We ran DFT-PBEsol on LuMgPd2 (#123) and found that its formation energy is -0.81 eV/atom.

We ran DFT (r2SCAN) on zinc titanium nitride (#115) and found that its formation energy is -1.04 eV/atom.

We ran DFT (r2SCAN) on La2Ir3Al9 (#63) and found that its formation energy is -0.89 eV/atom.

When Ba2CdBi (#225) is calculated with DFT (r2SCAN), the formation energy is -0.74 eV/atom.

When BaGe3 (P63/mmc) is calculated with DFT (r2SCAN), the formation energy is -0.39 eV/atom.

When NaLiPd (#62) is calculated with DFT (r2SCAN), the formation energy is -0.12 eV/atom.

When RbHfF5 (#62) is calculated with DFT (r2SCAN), the formation energy is -3.85 eV/atom.

We ran r2SCAN+rVV10 on YNiAl2 (#63) and found that its formation energy is -0.68 eV/atom.

When Cu3TaPdTe4 (P-42m) is calculated with DFT (r2SCAN), the formation energy is -0.19 eV/atom.

When RbCaIrH6 (#216) is calculated with DFT (r2SCAN), the formation energy is -0.54 eV/atom.

When beryllium dibromide (#156) is calculated with rev-vdW-DF2, the formation energy is -0.82 eV/atom. Experiment gives BeBr2 (Ibam) a formation enthalpy of -356 kJ/mol (298 K).

When Th2In (I4/mcm) is calculated with DFT (r2SCAN), the formation energy is -0.28 eV/atom.

When Zr2BeN (#63) is calculated with r2SCAN+rVV10, the formation energy is -1.07 eV/atom.

We ran r2SCAN+D4 on molybdic oxide (#129) and found that its formation energy is -2.06 eV/atom. Measurements on MoO3 (Pnma) find a formation enthalpy of -745.3 kJ/mol (298 K, Kubaschewski thermochemical tables).

We ran DFT-PBEsol on Na2MgPdH6 (Fm-3m) and found that its formation energy is -0.20 eV/atom.

We ran r2SCAN+rVV10 on LuAgCd3Te5 (#156) and found that its formation energy is -0.68 eV/atom.

We ran DFT (r2SCAN) on Y2BeMoO7 (#8) and found that its formation energy is -2.97 eV/atom.

We ran HSE06+D3 on Na6OSe2 (#139) and found that its formation energy is -1.25 eV/atom.

When LiTlAl2Te4 (#97) is calculated with r2SCAN+rVV10, the formation energy is -0.62 eV/atom.

When LiBeSb (#186) is calculated with DFT-PBEsol, the formation energy is -0.27 eV/atom.

We ran DFT (r2SCAN) on Li3H2F (#63) and found that its formation energy is -1.34 eV/atom.

When PbW2O2Cl6 (#71) is calculated with r2SCAN+rVV10, the formation energy is -1.50 eV/atom.

We ran DFT-PBE on PbHgSiSe4 (#82) and found that its formation energy is -0.38 eV/atom.

When Li2CdI4 (#121) is calculated with r2SCAN+rVV10, the formation energy is -1.07 eV/atom.

When Tl3NbTe4 (I-43m) is calculated with r2SCAN+rVV10, the formation energy is -0.38 eV/atom.

When LiMg2TcN4 (#36) is calculated with DFT (r2SCAN), the formation energy is -0.69 eV/atom.

We ran DFT (r2SCAN) on LuYO2Cl2 (#99) and found that its formation energy is -3.37 eV/atom.

When Li4MgP2 (#25) is calculated with DFT (r2SCAN), the formation energy is -0.80 eV/atom.

We ran DFT (r2SCAN) on RbBeF3 (Cmc21) and found that its formation energy is -3.38 eV/atom.

When Hg4O (#51) is calculated with r2SCAN+rVV10, the formation energy is -0.11 eV/atom.

We ran DFT (r2SCAN) on Ca2Pd2Sn (Fdd2) and found that its formation energy is -0.81 eV/atom.

When Y2InAl3 (P63/mmc) is calculated with DFT (r2SCAN), the formation energy is -0.53 eV/atom.